According to OFR2, Y3C in R-3m has a volume of 25 Å³ per atom.
According to MACE-MPA-0 (machine-learned potential), AgPd5 in C2/m has a volume of 16 Å³ per atom.
According to DFT-r2SCAN, Ti3V2Hf3 in Immm has a volume of 18 Å³ per atom.
At the DFT-HSE06 level, Ti2WHf3 in P4/mmm shows a volume of 20 Å³ per atom.
At the DFT-PBEsol level, V4CoNi3Si4 in Pmm2 (at 4 gigapascals) shows a volume of 13 Å³ per atom.
At the r²SCAN+D3(BJ) level, C4H6As10 in P21/c (at 1 GPa) shows a volume of 16 Å³ per atom.
According to DFT-HSE06, BaSrYSbO6 in I-4 has a volume of 14 Å³ per atom.
According to PET-OMat-S (machine-learned potential), δ-Ni5Ga3 has a volume of 12 Å³ per atom. In experiments on Ni5Ga3 (Cmmm), the volume is 11.92 Å³/atom (diffraction).